zinc-blende BP [No. 216], uniaxial ε_[110] = +2%, ε⊥ = 0; r2SCAN+D3(BJ)-ATM (remark: without LO-TO splitting); highest Γ-point phonon frequency 821 cm-1; vs measured: unstrained BP (zinc blende, F-43m): highest zone-centre phonon = 794 cm⁻¹ (300 K, Raman scattering)